DFT results

AM05 gives a (001)-oriented CoNiSi$_2$ surface (space group No. 4) (slab thickness = 13.3 Å) an electronic density of states near the Fermi level (within about 0.2 eV) of 0.471 states/eV per atom.

PBEsol predicts that the (10-11) surface of Ge3Si (space group R-3m) (6.8 Å film, hydrogen-capped) has a nucleus-to-nucleus film thickness excluding hydrogen atoms of 6.157 Å and a smallest separation between two non-hydrogen atoms of 2.346 Å.

HSE06 gives ordered W$_{0.75}$Mo$_{0.25}$S$_2$ (space group No. 187) a theoretical maximum bandgap in the neighbourhood of the Fermi energy of 1.402 eV and a theoretical occupied-unoccupied gap of 1.402 eV. Experimentally, W0.75Mo0.25S2 (alloy, P63/mmc) has an optical gap of 1.9 eV (1 layer, reflectance contrast at room temperature).

GFN1-xTB (tight binding) predicts that zinc-blende Sn$_{0.5}$Si$_{0.5}$ has a Θ$_D$ (elastic) of 254.9 K.

PBEsol gives δ′-LiAl$_3$ (space group No. 221) a lattice constant a of 4.001 Å, a calculated density of 2.278 g/cm3, an avg. NN distance r$_{NN}$ of 2.829 Å and a shortest interatomic distance of 2.829 Å. When it is measured, a = 4.01 Å (δ' (L12)).

LDA predicts that a (0001)-oriented hcp Ru surface (slab thickness = 10.7 Å) has a theoretical energy band gap of 0.00 eV. In experiments on bulk Ru (hexagonal, P63/mmc), the band gap is 0 eV (a metal, no gap).

PBEsol predicts that α-quartz SiO$_2$ has an ε$_∞$ (isotropic average) of 2.481, a polarization-averaged long-wavelength refractive index of 1.575 and a birefringence Δn (n$_e$ − n$_o$) of 0.010. When it is measured, the electronic permittivity is 2.4 (α-quartz), the refractive index is 1.552 (quartz, single crystal, at 515 nm) and the size of the birefringence is 0.009 (quartz, approximate value).

PBE predicts that a (010)-oriented Ga$_3$PAs$_2$ surface (space group No. 44) (slab thickness = 18.0 Å) has a γ$_{surf}$ of 0.57 J/m².

PBEsol gives a neutral Sn vacancy (VSn) in ordered Sn$_{0.5}$Si$_{0.5}$O$_2$ (space group No. 141) (periodic cell with 36 atoms) a theoretical maximum bandgap in the neighbourhood of the Fermi energy of 1.275 eV and a theoretical occupied-unoccupied gap of 0.000 eV.

PBE+D3(BJ) predicts that a (100) surface slab of SrSnP (thickness: approx. 9 Å, indexing: ordered cell, substitution: Cd for outermost Sn) has an electronic density of states near the Fermi level (within about 0.2 eV) of 0.442 states/eV per atom.

r2SCAN predicts that Cs$_4$CdAsP (space group No. 160) has a V/N of 47.1 Å^3/atom.

PBE+D3(BJ) gives a 2D sheet of In$_3$Se$_2$S (space group No. 8) (2L) a hole eff. mass (directional harmonic avg.) of 6.494 mₑ.